DFT results

wurtzite CdO, (11-20)-plane biaxial strain: +3%, cell clamped out of plane by PET-OMat-S (machine-learned potential) (remark: without LO-TO splitting) → top zone-centre optical mode 395 1/cm; vs experiment: unstrained CdO (rocksalt, Fm-3m): highest zone-centre phonon 262 cm⁻¹ (infrared measurements)
tungsten molybdenum telluride (WMoTe4) (P-6m2, No. 187) by PBE0@PBE → theoretical minimum vertical band gap 2.011 eV
nickel molybdenum silicide (Ni6MoSi6) (P6/mmm, No. 191) by DFT-PBEsol → cell volume per atom 11.5 Å3/atom
delta′-NbN (P63/mmc, No. 194) by DFT-HSE06 → theoretical E_gap 0.00 eV; vs experiment: NbN (phase not stated): band gap 0 eV (a metal, no gap)